First-principles data

## K2SrPbSi2O7 [P3, trigonal]
WC results
remark: doubtful: it includes the strain energy of another functional's geometry
enthalpy of formation: -2.41 eV per atom

## Y4Hf3 [I4/mmm]
HSEsol results
remark: doubtful: it relaxed to a cell whose proportions differ from the given one's by over 8%
computed band gap: 0.00 eV

## CdZnGeSe4 [I-4, tetragonal], biaxial ε_∥ = -3%, (001) plane
TASK results
remark: doubtful
hole effective mass (harmonic mean over directions): 0.777 mₑ

## Co [Fm-3m, cubic], -1% uniaxial strain parallel to [001]
HISS results
N(E) within ~0.2 eV of E_F: 0.425 states/eV per atom
spin polarization near the Fermi level: -57.94 %
max. atomic spin moment m_s: 1.943 μB
observed: Co (cubic close-packed (fcc), nanocrystalline, Fm-3m): ordered moment = 1.8 μB (film, 21.6 nm, for Co, 300 K, SQUID magnetometry)

## ZrTiMo2S8 [P-6m2]
MS-B86bl results
N(E) within ~0.4 eV of E_F: 0.267 states/eV per atom

## Sr2Pd2Ag [C2/c, monoclinic]
hybrid DFT (HSE06) results
remark: without LO-TO splitting
highest-frequency Γ mode without LO–TO splitting: 155 cm^-1

## Rb2CaSe2O8 [R-3m, rhombohedral], biaxial ε_∥ = -1.5%, (0001) plane
DFT (r2SCAN) results
computed smallest valence-to-conduction band gap at the same k-point: 4.604 eV

## Ag7Cu [P4/mmm, tetragonal], biaxial ε_∥ = +2%, (110) plane
DFT (r2SCAN) results
ε_zz (z normal to the (110) plane): -2.778 %

## Mn2Co4AlGe [P4/mmm]
DFT-LDA results
total magnetic moment per atom: 1.13 Bohr magnetons per atom

## cubic perovskite SrNbO3 [Pm-3m, cubic]
DFT (PBEsol) results
N(E) within ~0.2 eV of E_F: 0.234 states/eV per atom

## C14H24Sn2 [C2/m]
MVS results
remark: doubtful
effective mass of electrons: 2.68 mₑ

## La4RhLi3 [Pmm2, orthorhombic]
DFT (r2SCAN) results
compression modulus: 24 GPa

## Lu3Co2Zn [P4/mmm, tetragonal]
PET-OMat-S (machine-learned potential) results
elastic constant C44: 45.09 GPa
Poisson's ratio (Hill): 0.271
aggregate compressional wave velocity V_P: 3.492 km/s
polycrystalline transverse sound velocity: 1.958 km/s
Debye temperature derived from elastic moduli: 244.1 K

## Ga6NP4As [P3m1, trigonal]
DFT (r2SCAN) results
length of lattice vector a: 3.777 angstrom
c: 18.59 angstrom
ρ: 4.563 g/cm3
avg. NN distance r_NN: 2.267 angstrom
shortest bond length from Ga to its first coordination sphere: 1.961 angstrom
distance from Ga to its farthest first-shell neighbor: 2.449 angstrom

## SnReS4 [C2/m], at 2 GPa
r2SCAN+rVV10 results
computed band gap: 0.00 eV

## Li2SrGeSe4 [I-42m], at 1.5 GPa
AM05 results
hole effective mass (harmonic mean over directions): 0.600 mₑ